DFT results

At the PBEsol level, the (100) facet of GeO4Zr (Cmmm) (13.1 Å thick film) shows a theoretical band-gap energy of 1.17 eV.
According to PBEsol, a (001) slab of Bi2GaIn (~15 Å thick, outermost Bi replaced by Sb) (remark: doubtful) has a DOS near EF (about ±0.2 eV) of 0.375 states/eV per atom.
At the LDA level, a neutral Ga-on-As antisite (next to 2 Ga and 2 In) in InGa3As4 (P-4m2) (32-atom cell, from the pure elements) shows a formation energy E_f of 1.60 eV.
At the r2SCAN level, the O_{i}[0] defect in Cr2O4Zn (I4_1/amd) (28-atom supercell) shows a M_tot per cell of 0.000 μ_B and a max. atomic spin moment ms of 2.834 μ_B.
According to SevenNet-l3i5 (machine-learned potential), BaScO2F (P4/mmm) has an atomic volume of 14.9 A^3/atom.
According to PBEsol, the (010) facet of Al4As2PSb (Cm) (6.1 Å thick film) has a γ_surf of 0.80 J/m2.
At the PBEsol level, the V_{Cu}[0] defect in fcc Cu (27-atom supercell) shows a DOS near EF (about ±0.4 eV) of 0.272 states/eV per atom.
At the r2SCAN level, the (001) facet of O4TiZr (P2/c) (12.7 Å thick film) shows an electron affinity (EA) of 3.70 eV.
According to PBE, the (110) facet of L21 MgNi2Sn (10.8 Å thick film) has a DOS near EF (about ±0.2 eV) of 0.561 states/eV per atom.
According to SevenNet-l3i5+D3(BJ) (machine-learned potential), Ag4OS (P-43m) has a Γ-point frequency of the computational cell's topmost phonon branch of 446.0 1/cm and a formation energy referenced to the Pn-3m phases of Ag2O and Ag2S of 40.77 meV atom⁻¹.
According to PBE, the (100) facet of As2Ga2InP (I-4m2) (4.0 Å thick film) has an ionization potential (IP) of 4.97 eV.
According to r2SCAN, the (100) surface of ZrGa3 (I4/mmm) (5.9 Å film) (remark: doubtful: it includes the strain energy of another functional's geometry) has a γ_surf of 1.59 J/m2.
According to rev-vdW-DF2, the P_{Te} defect (next to 3 Sc and 3 Sn) in SbScSnTe4 (R3m) (sublattice concentration 1/16) has a unit-cell parameter a of 4.235 Å, a unit-cell edge length c of 41.22 Å, a mean distance between the dopant and its 6 nearest neighbours of 2.890 Å and a volumetric strain based on volume per atom of -3.051 %.
According to WC, the (11-20) facet of FeNaO2 (R-3m) (7.1 Å thick film) has a net magnetization of 0.60 Bohr magnetons per atom.
According to HSE06, a sheet of HfSSe (remark: doubtful) has an ionization potential (IP) of 6.18 eV.
At the PBEsol level, the V_{Ni}[0] defect in GeNiTi (Pnma) (24-atom supercell) shows a mean outward relaxation of the nearest neighbours around the defect of -0.022 Å and a maximum atomic displacement in the host lattice of 0.157 Å.
At the SevenNet-0 (machine-learned potential) level, Zn2SO (P-4m2) shows an incompressibility of 83 GPa.
At the LAK level, a two-dimensional crystal of PtS2 (P-3m1) (3L) shows an ionization potential (IP) of 5.73 eV.
At the optB88-vdW level, a neutral In interstitial in InScS3 (P63/mmc) (30-atom cell, from the pure elements) (remark: doubtful: it includes the strain energy of another functional's geometry) shows a formation energy E_f of 0.89 eV.
At the PBEsol level, a (100) film of MnCoF4 (about 10 Å thick ({110} on the underlying tetragonal axes), with Br for the outermost F) shows a net magnetization of 1.29 Bohr magnetons per atom.
At the r2SCAN+D3(BJ) level, a two-dimensional crystal of In2SSe (P6_3mc) (3L) (remark: doubtful) shows an electron affinity (EA) of 4.81 eV.
At the PBE+D3(BJ) level, the (11-20) facet of Cd2STe (P3m1) (8.6 Å thick film) shows an ionization potential (IP) of 5.48 eV.
According to LDA, a (0001) slab of Si2V (~10 Å thick, outermost V replaced by Nb) (remark: doubtful) has a DOS near EF (about ±0.2 eV) of 0.730 states/eV per atom.
According to revPBE+D3(BJ), the (100) facet of β-Ga2O3 (6.0 Å thick film) has an electron affinity (EA) of 4.56 eV. In experiments on it, the electron affinity is 4 eV (single crystal, (100) face, photoemission spectroscopy).